Computed values

crystal	space group	method	remark	atomic volume [Å³ per atom]	experiment
tetragonal Sn4SbAs2	I-42m, #121	PBEsol	-	29.5	-
cubic MgPtIn	F-43m, #216	HISS	-	21.1	-
rhombohedral MnNiSTe	R3m, #160	r²SCAN+rVV10	-	20.4	-
pyrite-type PdN2	Pa-3	PET-MAD-S 1.6 (machine-learned potential)	-	10.5	-
orthorhombic HfTi2Cu3Ga3	Amm2, #38	HSE06	-	15.1	-
tetragonal MgLa2SiO6	I4/m, #87	LDA	-	10.6	-
orthorhombic dicobalt silicide (Co2Si)	Pnma, #62	PBEsol	-	10.3	volume = 10.89 Å³/atom (diffraction)
RbNbO3	R3m	HSE06	-	13.7	RbNbO3 (P-1): volume = 17.27 Å³/atom (diffraction)
rhombohedral ordered InP0.6As0.4	R-3m, #166	PBEsol	-	21.2	-
KAg3Cl2F4	Cmmm	r2SCAN	doubtful	19.7	-
monoclinic Ca2MgHg3O6	C2/m, #12	r2SCAN	-	15.8	-
rhombohedral Mn3Fe3Co5Si5	R3m, #160	r2SCAN	-	10.7	-
cubic ThIrBi	F-43m, #216	r²SCAN+SOC	-	26.5	-
orthorhombic Mn3ReAl2	Amm2, #38	MACE-MPA-0 (machine-learned potential)	-	12.6	-
cubic LuAlH6	Fm-3m, #225	HSE06	-	13.3	-
Cs2PoAt6	Fm-3m	PBEsol	-	47.5	-